When ordered Sn0.25Ge0.125Si0.625 (space group No. 35) is calculated with DFT-PBEsol, the mean atomic volume is 23.6 A^3/atom.
When Zn2ScSe3F (space group No. 187) (8 GPa) is calculated with PET-OMAD-S (machine-learned potential), the mean atomic volume is 15.9 A^3/atom.
Experimentally, ZrO2 (P21/c) has a volume of 11.74 Å³/atom (diffraction). We ran rigid-ion Morse (force field) on zirconium oxide (space group No. 152) and found that its mean atomic volume is 27.8 A^3/atom.
When zinc tin trioxide (space group No. 12) (ε_[001] = -1.5%, uniaxial) is calculated with rigid-ion Morse (force field), the mean atomic volume is 12.1 A^3/atom.